Relaxed structures from a DFT study of interstitial Pt in ZrSiO4 (I41/amd)

They can include metastable forms and reference structures, such as a clean host or a free molecule. Learned potentials proposed many of the starting structures, and made any amorphous part.

A periodic cell (O168PtSi42Zr42), relaxed in r2SCAN:
253
Lattice="-13.2452 0 5.988 -6.6226 -13.2452 0 3.3113 3.3113 14.9701" pbc="T T T"
O -4.528 -8.283 0.306
Si -3.314 -4.964 0.745
O -6.951 -12.79 1.207
O -6.649 -10.345 1.152
O -9.923 -12.811 1.81
O -3.316 -6.184 1.817
O -3.31 -3.748 1.821
Si -6.621 -4.962 2.245
Zr -3.319 -1.655 2.244
Si -6.615 -11.483 2.312
O -7.84 -8.271 2.672
O -5.405 -8.282 2.686
O -5.404 -1.655 2.671
O -1.225 -1.701 2.664
O -12.017 -11.596 3.311
O -7.842 -4.968 3.314
O -5.401 -4.957 3.316
O -7.856 -11.547 3.357
O -5.477 -11.232 3.498
Zr -9.934 -11.591 3.747
Zr -9.931 -4.981 3.732
Zr -3.315 -4.964 3.744
Si -6.624 -1.654 3.742
Si -6.631 -8.262 3.758
O -9.884 -2.893 4.124
O -9.934 -9.504 4.17
O -9.936 -7.069 4.169
O -3.318 -7.054 4.17
O -3.312 -2.877 4.169
O -3.309 -0.439 4.162
O -13.245 -9.509 4.805
O -13.246 -7.076 4.81
O -6.617 -7.029 4.814
O -6.622 -2.874 4.812
O -6.625 -0.438 4.819
O 0.042 -0.438 4.761
O -6.702 -9.437 4.882
Zr -13.246 -11.596 5.232
Si -9.94 -8.287 5.244
Zr -13.251 -5.005 5.229
Zr -6.622 -4.961 5.242
Si -9.924 -1.711 5.234
Si -3.31 -1.655 5.238
Zr -6.637 -11.555 5.272
O -17.703 -11.232 5.483
O -15.323 -11.548 5.625
O -11.164 -11.599 5.669
O -8.729 -11.601 5.676
O -11.156 -4.983 5.668
O -8.715 -4.987 5.66
O -4.532 -4.965 5.666
O -2.094 -4.976 5.667
O -15.339 -8.276 6.308
O -11.165 -8.3 6.31
O -8.732 -8.271 6.33
O -4.536 -8.28 6.315
O -11.141 -1.93 6.29
O -8.709 -1.702 6.316
O -4.53 -1.658 6.309
O -2.09 -1.643 6.309
Si -9.947 -11.602 6.742
Si -16.565 -11.484 6.669
Zr -13.251 -8.303 6.736
Zr -6.637 -8.267 6.746
Si -9.932 -5.012 6.732
Si -3.313 -4.97 6.738
Zr -13.295 -1.781 6.715
Zr -6.615 -1.658 6.737
O -13.294 -3.821 7.133
O -13.256 -10.382 7.164
O -6.625 -10.372 7.179
O -13.243 -6.229 7.164
O -6.626 -6.184 7.164
O -6.622 -3.748 7.164
O -6.635 0.427 7.172
O -0.001 0.427 7.163
Pt -11.594 0.271 7.483
O -9.941 -10.383 7.814
O -16.531 -10.347 7.83
O -9.945 -6.225 7.809
O -3.316 -6.189 7.81
O -9.887 -3.819 7.838
O -3.307 -3.749 7.807
O -3.321 0.427 7.815
O -9.613 0.454 7.772
Si -13.254 -11.597 8.242
Zr -16.559 -8.266 8.239
Zr -9.941 -8.3 8.238
Zr -3.318 -8.282 8.233
Si -13.252 -5.014 8.238
Si -6.622 -4.968 8.237
Zr -3.305 -1.661 8.233
Si 0 1.644 8.24
Zr -9.885 -1.78 8.254
O -14.469 -8.285 8.662
O -12.029 -8.301 8.664
O -7.849 -8.282 8.668
O -5.408 -8.279 8.66
O -12.038 -1.932 8.68
O -7.821 -1.69 8.666
O -5.39 -1.66 8.659
O -1.215 -1.656 8.653
O -14.457 -11.57 9.336
O -12.026 -11.598 9.307
O -14.468 -4.99 9.31
O -12.027 -4.984 9.303
O -7.837 -4.985 9.314
O -5.4 -4.967 9.305
O -1.221 1.647 9.309
O 1.221 1.645 9.309
Si -13.25 -8.291 9.734
Si -6.625 -8.283 9.733
Zr -9.93 -5.005 9.74
Zr -3.309 -4.971 9.727
Si -13.256 -1.711 9.734
Si -6.602 -1.666 9.736
Si 0.006 -1.653 9.724
Zr -3.314 1.645 9.733
Zr -16.558 -11.564 9.759
O -9.965 -0.452 10.123
O -16.53 -9.492 10.172
O -9.935 -9.514 10.162
O -9.938 -7.077 10.16
O -3.321 -7.064 10.151
O -9.893 -2.899 10.171
O -3.304 -2.879 10.154
O -3.308 -0.441 10.155
O -13.247 -9.504 10.813
O -6.622 -9.503 10.805
O -13.247 -7.07 10.805
O -6.618 -7.065 10.808
O -13.296 -2.893 10.843
O -6.61 -2.883 10.809
O -6.616 -0.441 10.8
O 0.007 -0.435 10.797
Si -16.558 -8.269 11.236
Si -9.937 -8.295 11.233
Si -3.319 -8.289 11.214
Zr -13.25 -4.981 11.237
Zr -6.62 -4.974 11.227
Si -9.933 -1.654 11.221
Si -3.309 -1.66 11.227
Zr -6.619 1.651 11.23
Zr -0.002 1.655 11.228
O -4.529 -4.957 11.643
O -2.088 -4.969 11.648
O -17.772 -11.62 11.679
O -15.343 -11.601 11.65
O -11.154 -4.974 11.65
O -8.713 -4.988 11.653
O -4.532 1.648 11.652
O -2.093 1.653 11.654
O 2.09 1.674 11.66
O -15.34 -8.267 12.309
O -11.157 -8.287 12.303
O -8.717 -8.286 12.303
O -4.527 -8.286 12.303
O -11.152 -1.669 12.292
O -4.53 -1.658 12.298
O -2.091 -1.654 12.298
O -8.712 -1.637 12.291
Zr -13.248 -8.287 12.727
Zr -6.628 -8.277 12.726
Si -9.934 -4.974 12.723
Si -3.312 -4.957 12.715
Zr -13.243 -1.659 12.719
Zr -6.62 -1.66 12.723
Zr -0.002 -1.653 12.718
Si -9.929 1.642 12.739
Si -3.313 1.653 12.724
O -13.244 -6.193 13.15
O -6.621 -6.185 13.145
O -6.625 -3.75 13.146
O -0.014 0.436 13.141
O -13.253 -10.378 13.152
O -6.628 -10.37 13.153
O -13.241 -3.752 13.156
O -6.627 0.43 13.152
O -16.55 -10.377 13.8
O -9.94 -10.372 13.794
O -9.937 -6.192 13.796
O -3.341 -6.178 13.781
O -9.927 -3.751 13.789
O -3.307 -3.742 13.792
O -9.918 0.426 13.812
O -3.316 0.434 13.796
Zr -9.934 -8.282 14.221
Zr -3.312 -8.252 14.194
Si -13.243 -4.973 14.222
Si -6.62 -4.968 14.22
Zr -9.931 -1.663 14.218
Zr -3.31 -1.652 14.22
Si -6.628 1.648 14.225
Si -0.021 1.65 14.215
O -14.469 -8.29 14.646
O -12.027 -8.289 14.644
O -7.844 -8.278 14.647
O -5.414 -8.252 14.617
O -12.02 -1.657 14.64
O -7.841 -1.67 14.64
O -5.402 -1.664 14.643
O -1.224 -1.643 14.647
O -14.464 -4.974 15.291
O -12.021 -4.972 15.289
O -7.839 -4.973 15.292
O -5.4 -4.959 15.292
O 1.198 1.623 15.286
O -7.844 1.651 15.3
O -5.406 1.651 15.295
O -1.233 1.656 15.292
Si -13.248 -8.291 15.714
Si -6.616 -8.276 15.712
Zr -9.928 -4.97 15.713
Zr -3.309 -4.953 15.712
Si -6.623 -1.664 15.713
Zr -9.934 1.649 15.725
Zr -3.318 1.657 15.717
O -16.575 -9.506 16.132
O -9.925 -9.499 16.134
O -9.928 -7.061 16.138
O -9.924 -2.878 16.134
O -3.304 -2.87 16.143
O -9.936 -0.441 16.148
O -3.317 -0.431 16.144
O -13.245 -9.508 16.79
O -13.245 -7.062 16.774
O -6.613 -7.06 16.788
O -13.244 -2.872 16.783
O -6.621 -2.881 16.79
O -6.63 -0.442 16.778
Si -9.922 -8.282 17.208
Zr -13.235 -4.956 17.206
Zr -6.617 -4.974 17.215
Si -9.932 -1.664 17.213
Zr -6.625 1.651 17.219
O -11.137 -4.953 17.619
O -8.704 -4.977 17.638
O -8.715 1.643 17.648
O -4.532 1.672 17.64
O -15.343 -8.305 18.261
O -11.14 -8.289 18.275
O -11.154 -1.676 18.282
O -8.714 -1.666 18.288
Zr -13.232 -8.245 18.68
Si -9.929 -4.979 18.703
Si -9.935 1.658 18.718
O -13.165 -6.127 19.069
O -13.254 -3.72 19.136
O -6.664 2.873 19.19
O -9.975 0.413 19.768
O -9.903 2.86 19.816
Si -13.237 -4.952 20.192
O -12.031 -1.666 20.627

A periodic cell (O168PtSi42Zr42, charge -2), relaxed in r2SCAN with forces of up to 0.19 eV/Å left:
253
Lattice="-13.2452 0 5.988 -6.6226 -13.2452 0 3.3113 3.3113 14.9701" pbc="T T T"
O -4.546 -8.227 0.302
Si -3.319 -4.964 0.75
O -6.828 -12.737 1.193
O -6.651 -10.314 1.155
O -9.942 -12.802 1.806
O -3.316 -6.173 1.83
O -3.317 -3.737 1.813
Si -6.625 -4.948 2.249
Zr -3.323 -1.646 2.235
Si -6.692 -11.492 2.268
O -7.851 -8.254 2.679
O -5.421 -8.237 2.674
O -5.408 -1.656 2.657
O -1.242 -1.663 2.668
O -12.026 -11.587 3.298
O -7.908 -11.527 3.334
O -7.842 -4.957 3.321
O -5.404 -4.948 3.318
O -5.517 -11.357 3.394
Zr -9.954 -11.578 3.747
Zr -9.931 -4.96 3.744
Zr -3.314 -4.97 3.739
Si -6.628 -1.656 3.728
Si -6.633 -8.245 3.753
O -9.863 -2.886 4.138
O -9.938 -9.483 4.158
O -9.943 -7.052 4.179
O -3.316 -7.04 4.193
O -3.298 -2.877 4.154
O -3.318 -0.436 4.162
O -13.236 -9.497 4.804
O -13.248 -7.061 4.813
O -6.627 -7.022 4.822
O -6.615 -2.871 4.802
O -6.623 -0.436 4.789
O 0.02 -0.425 4.773
O -6.668 -9.438 4.857
Zr -13.239 -11.592 5.237
Zr -6.618 -11.552 5.237
Si -9.949 -8.278 5.244
Zr -13.26 -4.989 5.242
Si -3.292 -1.661 5.226
Zr -6.624 -4.945 5.251
Si -9.956 -1.694 5.257
O -15.332 -11.55 5.533
O -11.137 -11.546 5.624
O -17.726 -11.365 5.567
O -8.716 -11.587 5.681
O -11.163 -4.985 5.668
O -8.72 -4.981 5.673
O -4.533 -4.958 5.668
O -2.092 -4.958 5.669
O -11.246 -1.971 6.19
O -11.171 -8.297 6.312
O -8.734 -8.28 6.324
O -4.54 -8.264 6.327
O -15.339 -8.24 6.308
O -8.714 -1.699 6.321
O -4.503 -1.695 6.301
O -2.07 -1.645 6.296
Si -9.953 -11.594 6.728
Zr -6.637 -8.265 6.745
Si -9.945 -5.014 6.738
Si -3.312 -4.966 6.737
Zr -13.28 -1.719 6.718
Zr -6.578 -1.602 6.718
Si -16.4 -11.633 6.792
Zr -13.265 -8.333 6.753
O -13.343 -10.397 7.145
O -13.308 -3.791 7.139
O -6.382 0.424 7.099
O -6.64 -10.359 7.172
O -13.248 -6.215 7.171
O -6.633 -6.176 7.172
O -6.613 -3.738 7.158
O -0.016 0.436 7.166
Pt -11.124 0.096 7.67
O -9.98 -10.382 7.811
O -16.567 -10.274 7.756
O -9.947 -6.235 7.806
O -3.313 -6.186 7.807
O -9.929 -3.831 7.845
O -3.296 -3.749 7.812
O -3.327 0.424 7.787
O -15.164 -12.273 7.901
Si -13.553 -11.653 8.225
Si -6.668 -11.587 8.238
Zr -16.566 -8.293 8.248
Zr -9.951 -8.304 8.238
Zr -3.32 -8.287 8.227
Si -13.258 -4.991 8.234
Si -6.622 -4.949 8.236
Zr -3.279 -1.654 8.224
Zr -9.743 -1.788 8.305
O -14.466 -8.278 8.698
O -12.032 -8.286 8.662
O -7.857 -8.275 8.669
O -5.414 -8.266 8.661
O -12.055 -1.824 8.652
O -7.711 -1.676 8.652
O -5.317 -1.668 8.686
O -1.202 -1.65 8.651
O -12.145 -11.683 9.265
O -14.471 -4.962 9.312
O -12.033 -4.962 9.303
O -7.84 -4.96 9.315
O -5.4 -4.954 9.305
O -1.271 1.659 9.3
O 1.178 1.659 9.312
Zr -16.473 -11.594 9.639
O -14.387 -11.109 9.606
Zr -10.066 -11.605 9.697
Si -6.631 -8.269 9.735
Zr -9.94 -5.004 9.742
Zr -3.308 -4.961 9.727
Si -13.264 -1.677 9.726
Si 0.012 -1.649 9.726
Si -13.234 -8.266 9.756
Si -6.527 -1.646 9.757
O -3.326 -7.052 10.148
O -16.615 -9.484 10.16
O -9.966 -9.51 10.164
O -9.94 -7.075 10.162
O -9.879 -2.919 10.219
O -3.279 -2.874 10.163
O -9.76 -0.463 10.172
O -3.295 -0.433 10.151
O -6.628 -9.488 10.804
O -13.251 -7.015 10.798
O -6.62 -7.047 10.804
O -13.273 -2.871 10.825
O -6.582 -2.87 10.819
O -6.618 -0.43 10.824
O 0.008 -0.431 10.797
O -13.102 -9.402 10.909
Si -16.57 -8.28 11.232
Si -9.936 -8.292 11.238
Si -3.326 -8.274 11.217
Zr -13.252 -4.957 11.234
Zr -6.621 -4.958 11.233
Si -9.883 -1.658 11.249
Si -3.297 -1.648 11.225
Zr -0.04 1.666 11.211
Zr -13.256 -11.53 11.253
O -2.094 -4.955 11.648
O -4.532 -4.95 11.643
O -4.535 1.657 11.642
O 2.067 1.696 11.649
O -17.797 -11.627 11.662
O -15.328 -11.637 11.743
O -11.154 -4.974 11.656
O -8.71 -4.987 11.662
O -2.101 1.656 11.654
O -15.341 -8.289 12.301
O -8.705 -8.287 12.296
O -4.535 -8.274 12.297
O -11.131 -8.238 12.336
O -11.135 -1.635 12.284
O -4.519 -1.643 12.296
O -2.084 -1.638 12.302
O -8.695 -1.681 12.354
Zr -13.236 -8.258 12.745
Zr -6.612 -8.27 12.733
Si -9.934 -4.965 12.728
Si -3.315 -4.943 12.716
Zr -13.226 -1.634 12.713
Zr -6.611 -1.633 12.74
Zr 0.002 -1.645 12.722
Si -9.965 1.636 12.732
Si -3.319 1.662 12.715
O -6.64 -10.362 13.146
O -6.622 -6.17 13.148
O -0.018 0.442 13.142
O -13.244 -10.352 13.193
O -13.248 -6.167 13.155
O -13.235 -3.729 13.157
O -6.62 -3.735 13.152
O -6.614 0.428 13.198
O -16.599 -10.378 13.806
O -9.954 -10.364 13.788
O -9.929 -6.178 13.805
O -3.333 -6.158 13.784
O -9.941 -3.744 13.797
O -3.317 -3.721 13.784
O -9.977 0.43 13.834
O -3.329 0.446 13.795
Zr -9.929 -8.271 14.223
Zr -3.25 -8.239 14.214
Si -6.619 -4.953 14.223
Si -13.242 -4.949 14.227
Zr -9.925 -1.649 14.235
Zr -3.309 -1.639 14.221
Si -6.642 1.661 14.246
Si -0.022 1.661 14.211
O -7.843 -8.269 14.641
O -5.41 -8.243 14.621
O -12.014 -1.655 14.642
O -14.475 -8.271 14.655
O -12.028 -8.264 14.664
O -7.84 -1.656 14.67
O -5.397 -1.657 14.654
O -1.23 -1.642 14.651
O -14.464 -4.954 15.293
O -12.021 -4.957 15.295
O -7.841 -4.952 15.293
O -5.403 -4.943 15.297
O -7.868 1.659 15.311
O -5.418 1.666 15.314
O -1.241 1.662 15.282
O 1.191 1.652 15.289
Si -13.255 -8.275 15.731
Si -6.614 -8.267 15.708
Zr -9.93 -4.962 15.72
Zr -3.305 -4.936 15.714
Si -6.615 -1.65 15.729
Zr -9.966 1.658 15.722
Zr -3.331 1.669 15.712
O -16.575 -9.493 16.133
O -9.924 -9.491 16.125
O -9.921 -7.05 16.133
O -9.923 -2.87 16.145
O -3.317 -2.851 16.142
O -3.318 -0.42 16.145
O -9.947 -0.433 16.161
O -13.263 -9.501 16.793
O -13.259 -7.041 16.782
O -6.63 -7.044 16.778
O -13.242 -2.867 16.785
O -6.615 -2.868 16.803
O -6.623 -0.429 16.791
Si -9.936 -8.273 17.203
Zr -13.24 -4.958 17.221
Zr -6.62 -4.963 17.22
Si -9.934 -1.656 17.224
Zr -6.638 1.668 17.238
O -11.142 -4.953 17.629
O -8.71 -4.957 17.638
O -4.533 1.67 17.628
O -8.738 1.638 17.656
O -11.157 -8.278 18.247
O -15.35 -8.282 18.262
O -11.159 -1.679 18.285
O -8.715 -1.649 18.294
Zr -13.255 -8.251 18.736
Si -9.93 -4.965 18.712
Si -9.965 1.661 18.72
O -13.213 -6.124 19.095
O -13.252 -3.716 19.134
O -6.667 2.857 19.167
O -10.046 0.413 19.758
O -9.918 2.87 19.811
Si -13.246 -4.941 20.207
O -12.041 -1.666 20.627

A periodic cell (O168PtSi42Zr42, charge -4), relaxed in r2SCAN:
253
Lattice="-13.2452 0 5.988 -6.6226 -13.2452 0 3.3113 3.3113 14.9701" pbc="T T T"
O -4.521 -8.219 0.305
Si -3.318 -4.957 0.751
O -7.868 -12.383 1.07
O -6.607 -10.29 1.215
O -3.308 -6.173 1.826
O -3.322 -3.741 1.823
O -10.101 -12.834 1.872
Si -6.685 -11.655 2.205
Si -6.623 -4.961 2.241
Zr -3.339 -1.616 2.25
O -7.839 -8.232 2.678
O -5.401 -8.218 2.693
O -5.422 -1.696 2.663
O -1.222 -1.646 2.672
O -12.017 -11.547 3.332
O -7.841 -4.962 3.314
O -5.404 -4.946 3.316
O -7.844 -11.603 3.425
O -5.521 -11.233 3.481
Zr -9.921 -11.595 3.744
Zr -9.93 -4.976 3.735
Zr -3.308 -4.962 3.731
Si -6.64 -1.663 3.729
Si -6.625 -8.24 3.755
O -9.882 -2.89 4.135
O -9.929 -9.488 4.166
O -9.936 -7.056 4.176
O -3.295 -7.023 4.196
O -3.298 -2.88 4.17
O -3.326 -0.444 4.196
O -13.241 -9.488 4.816
O -13.237 -7.054 4.81
O -6.616 -7.006 4.818
O -6.641 -2.873 4.808
O -6.613 -0.44 4.784
O 0.053 -0.445 4.8
O -6.702 -9.401 4.887
Zr -13.26 -11.593 5.237
Zr -6.622 -11.536 5.222
Si -9.946 -8.276 5.245
Zr -13.253 -4.979 5.246
Zr -6.62 -4.946 5.248
Si -9.958 -1.687 5.237
Si -3.303 -1.67 5.247
O -17.657 -11.233 5.5
O -15.336 -11.609 5.559
O -11.164 -11.546 5.649
O -8.731 -11.578 5.713
O -11.153 -4.975 5.667
O -8.714 -4.972 5.668
O -2.084 -4.952 5.671
O -4.527 -4.95 5.669
O -11.171 -8.295 6.313
O -8.74 -8.261 6.335
O -15.327 -8.234 6.311
O -4.521 -8.249 6.328
O -11.186 -1.929 6.259
O -4.52 -1.702 6.315
O -8.721 -1.647 6.303
O -2.086 -1.645 6.32
Si -9.976 -11.583 6.74
Zr -6.627 -8.262 6.745
Si -9.935 -4.978 6.739
Si -3.305 -4.958 6.737
Zr -13.342 -1.695 6.726
Zr -6.606 -1.611 6.726
Si -16.495 -11.656 6.78
Zr -13.265 -8.342 6.758
O -13.278 -3.798 7.132
O -6.459 0.411 7.109
O -13.418 -10.416 7.154
O -6.644 -10.347 7.188
O -13.243 -6.22 7.172
O -6.621 -6.171 7.169
O -6.609 -3.737 7.156
O -0.023 0.431 7.182
Pt -11.595 0.206 7.476
O -10.003 -10.368 7.826
O -16.57 -10.29 7.769
O -9.947 -6.201 7.81
O -3.3 -6.178 7.807
O -9.897 -3.787 7.837
O -3.294 -3.745 7.815
O -3.358 0.431 7.803
O -15.314 -12.385 7.918
Si -13.639 -11.684 8.226
Si -6.681 -11.584 8.239
Zr -16.564 -8.297 8.247
Zr -9.94 -8.28 8.242
Zr -3.284 -8.284 8.229
Si -13.244 -4.99 8.231
Si -6.611 -4.947 8.233
Zr -9.846 -1.685 8.236
Zr -3.3 -1.648 8.233
O -7.77 -1.686 8.647
O -14.461 -8.27 8.699
O -12.027 -8.289 8.663
O -7.844 -8.259 8.655
O -5.392 -8.261 8.661
O -12.001 -1.926 8.707
O -5.355 -1.666 8.682
O -1.214 -1.648 8.66
O -12.195 -11.68 9.26
O -14.46 -4.961 9.307
O -12.023 -4.966 9.307
O -7.829 -4.955 9.306
O -5.387 -4.948 9.299
O -1.29 1.656 9.297
O 1.17 1.662 9.311
Zr -16.617 -11.563 9.637
O -14.462 -11.141 9.585
Zr -10.092 -11.592 9.698
Si -6.618 -8.267 9.725
Zr -9.928 -4.958 9.732
Zr -3.295 -4.969 9.731
Si -13.23 -1.676 9.724
Si -6.58 -1.646 9.74
Si 0.008 -1.641 9.724
Si -13.23 -8.263 9.757
O -3.272 -7.057 10.135
O -9.893 -0.433 10.112
O -16.596 -9.461 10.168
O -9.951 -9.492 10.167
O -9.918 -7.055 10.166
O -9.872 -2.882 10.184
O -3.292 -2.87 10.161
O -3.318 -0.428 10.151
O -6.65 -9.499 10.769
O -13.233 -7.014 10.8
O -6.626 -7.032 10.774
O -13.304 -2.874 10.833
O -6.596 -2.863 10.814
O -6.648 -0.427 10.807
O 0.004 -0.424 10.794
O -13.115 -9.41 10.897
Zr -13.291 -11.53 11.227
Si -16.548 -8.259 11.239
Si -9.917 -8.273 11.246
Si -3.287 -8.289 11.21
Zr -13.245 -4.95 11.235
Zr -6.623 -4.946 11.224
Si -9.913 -1.628 11.214
Si -3.309 -1.644 11.225
Zr -0.051 1.685 11.209
O -4.518 -4.967 11.646
O -8.722 -4.939 11.633
O -2.077 -4.944 11.637
O -4.556 1.67 11.635
O 2.064 1.683 11.637
O -17.794 -11.626 11.685
O -11.152 -4.96 11.664
O -2.12 1.659 11.65
O -15.326 -11.648 11.757
O -4.546 -8.324 12.19
O -15.32 -8.275 12.307
O -8.688 -8.275 12.311
O -11.11 -8.236 12.337
O -11.139 -1.645 12.284
O -8.712 -1.622 12.312
O -4.531 -1.639 12.292
O -2.089 -1.634 12.294
Zr -6.579 -8.226 12.728
Si -9.922 -4.961 12.725
Si -3.293 -4.951 12.718
Zr -13.235 -1.624 12.708
Zr -6.623 -1.622 12.725
Zr -0.002 -1.635 12.717
Si -9.961 1.637 12.74
Si -3.338 1.665 12.712
Zr -13.186 -8.259 12.755
O -6.616 -10.366 13.137
O -6.728 -6.094 13.068
O -0.04 0.442 13.132
O -13.245 -10.351 13.188
O -13.232 -6.162 13.153
O -13.227 -3.723 13.16
O -6.618 -3.698 13.162
O -6.614 0.431 13.188
O -16.592 -10.375 13.806
O -9.953 -10.364 13.791
O -9.887 -6.177 13.801
O -3.259 -6.151 13.79
O -9.919 -3.74 13.795
O -3.31 -3.711 13.766
O -9.983 0.433 13.844
O -3.355 0.443 13.785
Si -13.227 -4.945 14.224
Si -6.62 -4.944 14.207
Zr -9.929 -1.645 14.224
Zr -3.316 -1.649 14.223
Si -6.644 1.66 14.237
Si -0.056 1.661 14.204
Zr -9.776 -8.284 14.254
Zr -3.252 -8.258 14.317
O -5.403 -7.837 14.368
O -14.422 -8.261 14.642
O -12.016 -1.654 14.644
O -1.228 -1.634 14.648
O -7.672 -8.367 14.691
O -11.963 -8.261 14.663
O -7.846 -1.656 14.657
O -5.403 -1.651 14.651
O -12.001 -4.952 15.288
O -7.823 -4.968 15.301
O -5.391 -4.95 15.265
O -14.449 -4.947 15.289
O -7.87 1.649 15.306
O -1.28 1.642 15.265
O 1.135 1.623 15.298
O -5.424 1.659 15.309
Si -6.228 -8.372 15.728
Si -13.197 -8.272 15.719
Zr -9.906 -4.965 15.719
Zr -3.288 -4.988 15.711
Si -6.622 -1.664 15.724
Zr -9.973 1.664 15.723
Zr -3.338 1.663 15.714
O -16.515 -9.496 16.101
O -9.892 -9.5 16.145
O -9.862 -7.053 16.131
O -9.917 -2.871 16.142
O -3.308 -2.86 16.134
O -3.326 -0.428 16.141
O -9.941 -0.435 16.159
O -13.233 -9.505 16.772
O -6.449 -7.102 16.799
O -13.227 -7.034 16.77
O -13.235 -2.861 16.782
O -6.616 -2.886 16.793
O -6.635 -0.44 16.788
Si -9.894 -8.271 17.212
Zr -13.219 -4.953 17.215
Zr -6.587 -5.025 17.203
Si -9.932 -1.657 17.221
Zr -6.65 1.674 17.229
O -8.686 -4.974 17.643
O -11.114 -4.944 17.618
O -4.547 1.669 17.632
O -8.748 1.662 17.659
O -11.138 -8.266 18.239
O -15.323 -8.306 18.256
O -11.158 -1.673 18.282
O -8.714 -1.656 18.292
Zr -13.247 -8.23 18.732
Si -9.91 -4.962 18.713
Si -9.979 1.673 18.723
O -13.148 -6.091 19.07
O -13.244 -3.698 19.136
O -6.684 2.857 19.147
O -10.016 0.415 19.75
O -9.992 2.871 19.825
Si -13.229 -4.931 20.203
O -12.039 -1.652 20.627
